Calculated properties

Nb3CN2 (I4/mmm) was studied in r2SCAN, where its V/N equals 11.0 Å³/atom.
Within PBEsol, rock-salt NbC (Fm-3m) is found to have a V/N of 11.0 Å³/atom. Experimentally, it has a volume of 11.16 Å³/atom (diffraction).